Calculations on SrZnC2O6 in R-3 with HSE06 (remark: without LO-TO splitting) yield a top zone-centre optical mode of 1462 cm⁻¹.
Calculations on ordered Al0.75In0.25Se in Pm-3m (+0.8% uniaxial strain parallel to [110]) with PBEsol (remark: without LO-TO splitting) yield a top zone-centre optical mode of 186 cm⁻¹.
Calculations on Cs2LiAlCl6 in Fm-3m (+0.75% biaxial strain in the (111) plane) with r2SCAN (remark: without LO-TO splitting) yield a top zone-centre optical mode of 327 cm⁻¹.
As measured, NiS (R3m) has a highest zone-centre phonon of 370 cm⁻¹ (Raman). Calculations on NiS in Fm-3m with PBEsol (remark: without LO-TO splitting) yield a top zone-centre optical mode of 252 cm⁻¹.
With N12, we obtain for HfPdGe2 in P4/mmm (remark: without LO-TO splitting) a top zone-centre optical mode of 213 cm⁻¹.
Calculations on Ti3TaMoAl in I4/mmm with EAM (force field) (remark: doubtful: it relaxed to a cell whose proportions differ from the given one's by over 8%; without LO-TO splitting) yield a top zone-centre optical mode of 275 cm⁻¹.
With PET-OMAD-S (machine-learned potential), we obtain for Pd2Au2Al in I4/mmm (remark: without LO-TO splitting) a top zone-centre optical mode of 314 cm⁻¹.
Calculations on YMoN3 in Cmcm with r2SCAN (remark: without LO-TO splitting) yield a top zone-centre optical mode of 940 cm⁻¹.
With r2SCAN, we obtain for PdPtBr6 in R-3 (remark: doubtful: a missing or small moment may come from starting with too little spin, or none; without LO-TO splitting) a top zone-centre optical mode of 201 cm⁻¹.
Calculations on SrCuAs in P63/mmc with HSE06 (remark: without LO-TO splitting) yield a top zone-centre optical mode of 195 cm⁻¹.
Calculations on NiSn in P63/mmc (fixed IrSn cell) with optB88-vdW (remark: without LO-TO splitting) yield a top zone-centre optical mode of 154 cm⁻¹.
With PBEsol, we obtain for CdZn5Se6 in P3m1 (remark: without LO-TO splitting) a top zone-centre optical mode of 240 cm⁻¹.
As measured, unstrained GaAs (F-43m) has a highest zone-centre phonon of 267.5 cm⁻¹ (zone-centre TO phonon). Calculations on ZB GaAs (+1.2% uniaxial strain parallel to [111]) with LDA (remark: without LO-TO splitting) yield a top zone-centre optical mode of 272 cm⁻¹.
Calculations on monoclinic Ba2BiSbO6 (+1% uniaxial strain parallel to [100]) with PBEsol (remark: without LO-TO splitting) yield a top zone-centre optical mode of 652 cm⁻¹.
With r2SCAN, we obtain for Rb2PoBr6 in I4/m (remark: without LO-TO splitting) a top zone-centre optical mode of 174 cm⁻¹.
Calculations on W2VC2Si in Amm2 with MACE-MPA-0 (machine-learned potential) (remark: without LO-TO splitting) yield a top zone-centre optical mode of 551 cm⁻¹.